DFT results

CuIn5Ni2 (Imm2); r2SCAN+rVV10; volume 19.3 Å^3/atom
BaFeLaO6Sn (Pc); HSE06 (remark: not the ground state); volume 13.1 Å^3/atom
I (I4/mmm); r2SCAN; mean density of states in a window of roughly ±0.2 eV centred on E_F 0.451 states/eV per atom
CuGaSe3Zn (Cm), Cm order with 57% unlike pairs; PBEsol; volume 21.9 Å^3/atom
PSeTi (Immm); PBEsol+DMFT; long-time d-shell moment in the paramagnet (maximum over sites) 0.000 Bohr magnetons; max. instantaneous d moment 1.565 Bohr magnetons; m*/m_band 1.061
BaAu2HfS4 (I222); MS0; theoretical smallest valence-to-conduction band gap at the same k-point 1.863 eV
Co3Fe4Mn (Pmm2); MEAM (force field) (remark: without LO-TO splitting); highest Γ-point phonon frequency 347 cm-1
BaBi2HfO8 (C2/m); LDA (remark: doubtful: it includes the strain energy of another functional's geometry); formation energy -2.02 eV per atom
Au2Ba3P4Zn2 (P-3m1); AM05; mean density of states in a window of roughly ±0.4 eV centred on E_F 0.177 states/eV per atom
C4H9NO4Se (Pc); MACE-MPA-0+D3(BJ) (machine-learned potential); volume 10.2 Å^3/atom
AgZn2GaS2Se2 (Cm); r2SCAN; formation energy -0.70 eV per atom
MgSe3SiTeTl2 (Cm); r2SCAN; m_h* (harmonic average over directions) 0.591 m₀; median optical transition energy 4.585 eV
AlCo4W (F-43m); r2SCAN; mean density of states in a window of roughly ±0.2 eV centred on E_F 1.166 states/eV per atom; spin polarisation of the electronic states near the Fermi level -16.47 %
Al4FeSc2Sn2 (I4/mmm); SevenNet-l3i5 (machine-learned potential); shear modulus (VRH average) 20.48 GPa; E_Hill 57.01 GPa; elastic stiffness coefficient c11 144.2 GPa; elastic stiffness coefficient c12 63.94 GPa; elastic stiffness coefficient c13 51.07 GPa; elastic stiffness coefficient c33 172.7 GPa
Zr2TiGe6 (C222); PET-OMat-S (machine-learned potential); K_0 107 GPa
L12 PdCu3 (Pm-3m), +1.5% uniaxial strain along [110]; WC (remark: doubtful: the k-mesh, or the interpolation on it, may be too coarse); mean density of states in a window of roughly ±0.2 eV centred on E_F 0.367 states/eV per atom; mean Fermi speed 7.033 10⁵ m/s
Cu6PbTe8W (F-43m); SG4; volume 26.6 Å^3/atom
Ga4SnTe7 (Pc); r2SCAN; mean distance between the Te site and its first-shell neighbors 2.641 Å
Ba4Ge (I4/m); r2SCAN+SOC; volume 51.4 Å^3/atom
Cl6HgKTl (P312); HSE12s; theoretical smallest valence-to-conduction band gap at the same k-point 3.516 eV
CdHgSe6Te4Zn8 (C2); PBEsol; theoretical smallest valence-to-conduction band gap at the same k-point 0.568 eV
C4H9PO4S (Pc), +2% uniaxial strain along [001]; r2SCAN+rVV10 (remark: doubtful); average electron effective mass 3.36 m₀
Pt3Cu2 (R-3m); HSE06; formation energy -0.19 eV per atom
HfMoN2 (P-6m2); r2SCAN; volume 11.0 Å^3/atom
BaMoCl6 (R-3); PBEsol+DMFT; theoretical bandgap energy 0.00 eV
ordered RuSi0.5Ge0.5 (P21); r2SCAN; volume 13.7 Å^3/atom
C4Ca3Co (C2/m); SevenNet-0 (machine-learned potential) (remark: doubtful: it relaxed to a cell whose proportions differ from the given one's by over 8%); volume 15.8 Å^3/atom
Cu2CrSe4 (I-42m), -1% uniaxial strain along [001]; optB88-vdW (remark: doubtful: the gap is so narrow that the bands may be crossed or inverted); theoretical bandgap energy 0.10 eV
TiNb4C4 (I4/m); PET-MAD-S 1.6 (machine-learned potential); wavenumber of the lowest-lying optical phonon at the Brillouin zone centre (negative if imaginary) 184.7 cm-1
orthorhombic perovskite CaO3V, at 4 GPa; r2SCAN; length of lattice vector a 5.323 Å; unit cell dimension b 7.477 Å; cell parameter along the c axis 5.282 Å; density ρ 4.393 g/cm³; mean distance to the closest neighbouring atom 1.993 Å; shortest Ca–neighbor distance in the first coordination shell 2.348 Å; vs lab value: CaO3V (Pnma): b = 7.521 Å (on the paper's own axes); CaO3V (perovskite type, Pnma) at ambient pressure: density = 4.291 g/cm³ (X-ray cell volume)
ScGaAl2O6 (P-3m1), on the lattice of ScInAl2O6; PBE0; theoretical bandgap energy 5.22 eV
As2AuBa2Cu (P-6m2), at 6 GPa; OFR2; mean density of states in a window of roughly ±0.2 eV centred on E_F 0.089 states/eV per atom